Computed values

Task: estimate the MACE-MPA-0 (machine-learned potential) result for monoclinic In₅PAs₂Sb₂ [Cm].
Answer: modulus of rigidity (Hill average) 19.05 GPa and Young's modulus (Voigt–Reuss–Hill average) 50.39 GPa

Task: estimate the MACE-MPA-0 (machine-learned potential) result for Al3NPAs [P3m1] (+1% biaxial strain in the (0001) plane).
Answer: energy difference ΔE with respect to the unstrained lattice 1.679 meV atom⁻¹ and mean in-plane stress (negative in compression) 1.508 GPa

Q: What does DFT (r2SCAN) give for monoclinic Au₃VO₄ [C2/c]?
A: The net magnetic moment μ is 0.00 μB/atom.

Q: What does DFT (PBE) give for CsCl-type HfOs?
A: The density of states within about 0.2 eV of the Fermi energy is 0.138 states/eV per atom, the modulus of rigidity (Hill average) is 119.5 GPa, the Young's modulus (Voigt–Reuss–Hill average) is 305.2 GPa, the C11 is 411.6 GPa, the C12 is 136.3 GPa and the C44 is 108.7 GPa.

Q: What does DFT (PBE) give for cubic antiperovskite Fe₃ZnC (under biaxial strain of +0.8% in the (001) plane)?
A: The density of states within about 0.2 eV of the Fermi energy is 0.756 states/eV per atom, the spin polarisation of the electronic states near the Fermi level is -69.61 %, the max. atomic spin moment ms is 1.501 Bohr magnetons, the energy difference ΔE with respect to the unstrained lattice is 1.811 meV atom⁻¹ and the mean in-plane stress (negative in compression) is 3.522 GPa.

Q: What does DFT (LDA) give for rhombohedral AlBN₂ [R3m] (under biaxial strain of +0.5% in the (0001) plane)?
A: The cell volume per atom is 8.1 A^3/atom.

Q: What does DFT (PBEsol) give for ZnB4Pb [Pmmm]?
A: The cell length a is 3.134 Å, the b is 4.012 Å, the c-axis lattice parameter is 5.395 Å, the ρ is 7.732 g/cc and the average nearest-neighbor distance is 2.066 Å.

Task: estimate the SevenNet-0 (machine-learned potential) result for tetragonal TaSbO₅ [I4mm].
Answer: cell volume per atom 18.9 A^3/atom

Q: What does PBE0@PBE give for rhombohedral CsICl₂ (caesium dichloroiodide) [R3̄m] ([0001], [11̄00] shear strain component = +1.5%)?
A: The calculated electronic band gap is 4.05 eV.

Task: estimate the PBEsol+U result for hexagonal ErNb [P6̄m2] (with the lattice vectors of ErHf).
Answer: density of states within about 0.2 eV of the Fermi energy 4.060 states/eV per atom, average Fermi velocity 1.019 10⁵ m/s, spin polarisation of the electronic states near the Fermi level -67.45 % and max. atomic spin moment ms 2.696 Bohr magnetons

Q: What does DFT (PBEsol) give for hexagonal TaWTiN₃ [P6̄] (remark: doubtful)?
A: The density of states within about 0.2 eV of the Fermi energy is 0.130 states/eV per atom.

Q: What does PBE+D3(BJ) give for MgZnF4 [Cmmm]?
A: The average high-frequency dielectric constant is 2.241.

Q: What does DFT (r2SCAN) give for zinc-blende CdTe [F-43m] (on the lattice of HgTe) (remark: without LO-TO splitting)?
A: The ω_max(Γ) is 132 1/cm.
In the lab, unstrained CdTe (F-43m) shows a highest zone-centre phonon of 141 cm⁻¹ (Raman scattering).

Task: estimate the MACE-MPA-0 (machine-learned potential) result for cubic Sr₂OsGeO₆ [Fm3̄m].
Answer: longitudinal wave speed cL in a polycrystal 6.007 km s⁻¹, transverse sound velocity vt of the polycrystalline aggregate 3.277 km s⁻¹ and Debye temperature (elastic) 472.2 K

Q: What does MACE-MPA-0 (machine-learned potential) give for tetragonal MnFe₂Ni₉ [P4/mmm] (under biaxial strain of +2.25% in the (001) plane)?
A: The energy difference ΔE with respect to the unstrained lattice is 8.834 meV atom⁻¹ and the mean in-plane stress (negative in compression) is 5.241 GPa.

Q: What does PBE+U give for monoclinic Mn₉Zn₃O₁₆ [C2]?
A: The cell length a is 8.269 Å, the b is 8.196 Å, the c-axis lattice parameter is 9.445 Å and the conventional unit cell angle β is 90.10 °.

Task: estimate the DFT (r2SCAN) result for fcc copper.
Answer: cell volume per atom 11.5 A^3/atom
In experiments on it, the volume is 11.50 Å³/atom (diffraction).

Task: estimate the PET-MAD-S 1.6 (machine-learned potential) result for cubic Cu₂AuAl [F4̄3m].
Answer: C11 133.6 GPa, C12 135.2 GPa and C44 78.67 GPa

Q: What does Tersoff (force field) give for wurtzite silicon carbide (under biaxial strain of -0.5% in the (0001) plane)?
A: The cell volume per atom is 10.0 A^3/atom.
In experiments on unstrained SiC (P63mc), the volume is 10.34 Å³/atom (diffraction).

Task: estimate the DFT (PBE) result for Hf2ZrTiO8 [P-4m2] (at 1.5 GPa).
Answer: cell volume per atom 10.9 A^3/atom

Q: What does DFT (LDA) give for monoclinic In₃AuSn [Cm]?
A: The cell volume per atom is 23.9 A^3/atom.

Task: estimate the DFT (PBE) result for tetragonal Ta₂V₂Ni₂B [I4̄m2].
Answer: cell volume per atom 13.2 A^3/atom

Q: What does PBE+U give for tetragonal Na₃Fe₂F₇ [I4/mmm]?
A: The cell volume per atom is 14.1 A^3/atom.

Q: What does DFT (LDA) give for HfTi3Si8 [C222]?
A: The calculated electronic band gap is 0.00 eV.